DFT results

Compound & Space group & System & experimental value & Functional & Result \\
\hline
TiOF₂ & P4/mmm & - & - & DFT (PBE) & volume per atom 14 Å3/atom \\
InGaAl₂Sb₄ & P3m1 & P3m1 ordering, 10% unlike pairs & - & MACE-MPA-0 (machine-learned potential) & formation energy -0.1 eV per atom \\
CdZnS2 & P3m1 & +3% biaxial strain in the (0001) plane & - & PET-OMat-S (machine-learned potential) & strain energy per atom 13.09 meV atom⁻¹; average in-plane stress (tensile positive) 2.911 GPa \\
HfSi2GeO8 & Cm & - & - & DFT (PBE) & formation energy -2.4 eV per atom \\
NiAs-type MnSe & - & biaxially strained by +2% in the (0001) plane & unstrained MnSe (P63mc): volume = 24.70 Å³/atom (diffraction) & DFT-LDA & volume per atom 18 Å3/atom \\
zinc-blende ZnSe & F-43m & - & shear modulus = 29 GPa (polycrystal, 298 K), Young's modulus = 71 GPa (298 K, Irtran 4), Poisson's ratio = 0.28 (zinc blende), longitudinal speed of sound = 4.58 km/s, transverse speed of sound = 2.46 km/s & SevenNet-0+D3(BJ) (machine-learned potential) & G_H 22.47 GPa; Young's modulus (Voigt–Reuss–Hill average) 60.47 GPa; relative energy vs. the wurtzite polymorph -4.11 meV atom⁻¹; Poisson's ratio (Hill) 0.346; polycrystalline longitudinal elastic wave velocity v_l 4.252 km s⁻¹; polycrystalline transverse sound velocity 2.064 km s⁻¹ \\
ZrO₂ & Pca2₁ & - & ZrO2 (monoclinic, P21/c): smallest direct gap = 5.3 eV (electron energy loss spectroscopy) & HSE06 hybrid DFT & computed lowest direct bandgap 5.626 eV \\
GeSiO₄ & Cmmm & biaxially strained by +2.4% in the (001) plane & - & rigid-ion Morse (force field) & volume per atom 9 Å3/atom \\